* CdAlTi₆P (#190): DFT-r2SCAN V/N 17 Å³/atom
* Ni₂VTa₅ (#115): DFT-PBEsol V/N 15 Å³/atom
* La2IrPd (Amm2): PET-MAD-S 1.6 (machine-learned potential) V/N 24 Å³/atom
* rock-salt ScN (Fm-3m): r2SCAN-L V/N 11 Å³/atom; vs experiment: volume = 10.94 Å³/atom (diffraction)
* Au₄La (#139): DFT-HSE06 V/N 22 Å³/atom
* Co₂PtCuO₄ (#10): DFT-r2SCAN V/N 10 Å³/atom
* ZnCuNiRh (#216): DFT-PBEsol V/N 12 Å³/atom
* HfZrTi2S4Se4 (C2/m): rVV10 V/N 23 Å³/atom
* CoZrSi (#129): DFT-r2SCAN V/N 15 Å³/atom
* Ag₄Zr (#87): DFT-PBEsol V/N 17 Å³/atom
* ordered Cs₀.₂₅Rb₀.₇₅BrF (#38): SevenNet-l3i5 (machine-learned potential) V/N 30 Å³/atom
* BeZn2Te3 (Imm2): DFT-HSE06 V/N 27 Å³/atom